First-principles data

LiZnAsO4 (space group I-4, tetragonal); AM05; volume: 13 Å³ per atom
RbKNaAs (space group P63mc, hexagonal); DFT-HSE06; lowest optical phonon at the zone centre (negative if imaginary): 45.45 cm⁻¹
Ti3Mo3Au2 (space group R32, rhombohedral); DFT-HSE06 (remark: doubtful: it includes the strain energy of another functional's geometry); energy of formation: -0.1 eV per atom
V2AgPd5 (space group I4/mmm, tetragonal); DFT-r2SCAN (remark: not the ground state); volume: 15 Å³ per atom
KYSe2 (space group C2/m, monoclinic); DFT-PBEsol (remark: doubtful: it relaxed to a cell whose proportions differ from the given one's by over 8%); volume: 29 Å³ per atom
perovskite BiInO3 (space group Pna21, orthorhombic); DFT-r2SCAN; calculated smallest direct gap: 3.579 eV
InPbSb (space group P3m1, trigonal); DFT-r2SCAN; lattice constant a: 4.433 Å; lattice constant c: 5.482 Å; density: 7.900 g/cm³; mean distance to the nearest neighbour: 3.047 Å; mean distance from Pb to its 6 nearest neighbours: 3.223 Å
rhombohedral ZnIn2S4 (space group R3m), +1.5% biaxial strain in the (0001) plane; optB88-vdW+U; volume: 24 Å³ per atom [experimental value: unstrained ZnIn2S4 (R3m): volume = 22.65 Å³/atom (diffraction)]
AcCuOTe (space group P4/nmm, tetragonal); DFT-HSE06; calculated band gap: 2.2 eV
Ti2Ag (space group I4/mmm, tetragonal); r2SCAN+SOC; energy of formation: -0.1 eV per atom [experimental value: formation enthalpy = -6.901 kJ/mol, or -0.02384 eV/atom (powder, direct synthesis calorimetry)]
Y3Pt2Zn (space group P4/mmm, tetragonal); DFT-r2SCAN (remark: without LO-TO splitting); top optical phonon: 194 cm⁻¹
CdMg4O5 (space group I-4m2), +2.25% shear strain between [001] and [100]; DFT-HSE06; calculated band gap: 3.3 eV
CdSc2S4 (space group P-42m), on the lattice of CdAl2S4; DFT-HSE06; calculated band gap: 3.0 eV [experimental value: unstrained CdSc2S4 (spinel, Fd-3m): optical gap = 2.3 eV (optical absorption)]
Cs2TeCl4Br2 (space group I4/mmm, tetragonal); PET-OMat-S+D3(BJ) (machine-learned potential); volume: 34 Å³ per atom
Sn2Sb2Te2Se3 (space group Cm, monoclinic); DFT-r2SCAN; energy of formation: -0.2 eV per atom
MgLaPtAu (space group R3m, rhombohedral); DFT-r2SCAN; resistivity times mean free path, ρλ (in the basal plane): 14.52 10⁻¹⁶ Ω m²; resistivity times mean free path, ρλ (along c): 28.93 10⁻¹⁶ Ω m²
HfTiSe2Te2 (space group Pm, monoclinic), +0.5% biaxial strain in the (100) plane; rVV10 (remark: without LO-TO splitting); top optical phonon: 248 cm⁻¹
Sc2S3 (space group R-3c, rhombohedral), +1.6% biaxial strain in the (11-20) plane; DFT-r2SCAN; strain normal to the (11-20) plane: -1.526 %
SiGe (space group Amm2, orthorhombic), +4.5% shear strain between [100] and [001]; DFT-r2SCAN; calculated smallest direct gap: 0.633 eV
RbCaAuS2 (space group Cmme, orthorhombic); r2SCAN+SOC; volume: 30 Å³ per atom
BaPt4Al (space group F-43m); PET-OMat-S (machine-learned potential) (remark: without LO-TO splitting); top optical phonon: 193 cm⁻¹
AuNbF6 (space group Fm-3m, cubic); LAK; volume: 21 Å³ per atom
ScSnTe (space group P4/nmm, tetragonal); PET-OMat-S (machine-learned potential); energy of formation: -0.8 eV per atom
Na7BiO6 (space group R3, rhombohedral); MACE-MPA-0 (machine-learned potential); elastic constant C44: 35.06 GPa; Poisson's ratio (Hill average): 0.312; longitudinal speed of sound in a polycrystal: 4.785 km/s; transverse speed of sound in a polycrystal: 2.500 km/s; elastic Debye temperature: 342.0 K
Ta2V3Co (space group R-3m); DFT-r2SCAN; volume: 14 Å³ per atom
Sr2SCl2 (space group P-3m1, trigonal); PET-OMAD-S+D3(BJ) (machine-learned potential); energy of formation: -2.5 eV per atom
Mn3Si (space group Pm-3m, cubic); SevenNet-0 (machine-learned potential); bulk modulus: 128 GPa
SrAgAsO4 (space group Cmcm, orthorhombic); MACE-MPA-0+D3(BJ) (machine-learned potential); bulk modulus: 80 GPa
BeZn3S3Te (space group P3m1, trigonal); DFT-PBEsol; bulk modulus: 70 GPa
CaMg2Sb2O8 (space group P-3); MACE-MPA-0 (machine-learned potential); shear modulus (Hill average): 19.68 GPa; Young's modulus (Hill average): 53.88 GPa; elastic constant C11: 117.8 GPa; elastic constant C12: 59.13 GPa; elastic constant C13: 42.40 GPa; elastic constant C33: 99.28 GPa
ZrTe2 (space group R-3m, rhombohedral); r2SCAN+D3(BJ) (remark: without LO-TO splitting); top optical phonon: 215 cm⁻¹
Mg4CuTl (space group I422, tetragonal); DFT-HSE06; calculated band gap: 0.0 eV